Computed values

MgZnO2 in R3m, +3.6% biaxial strain in the (10-10) plane, other dimensions held; r2SCAN0; computed direct band gap 4.130 eV [lab value: MgZnO2 (alloy, P63mc): band gap = 4.5 eV (film)]
AgHg$_2$GaTe$_4$ in #121, (001) biaxial strain, ε = +1.2%; PET-OMAD-S+D3(BJ) (machine-learned potential); minimum optical phonon frequency ω$_{min}$ at the Γ point (imaginary modes negative) 14.49 cm-1
NiF$_3$ in #221, cell parameters taken from TiF$_3$; PBEsol (remark: without LO-TO splitting); maximum zone-center phonon frequency (no LO-TO splitting) 336 cm-1
LaNi2Ga in R-3m; HSE06; electronic density of states near the Fermi level (within about 0.2 eV) 0.567 states/eV per atom; average v$_F$ 5.034 10⁵ m/s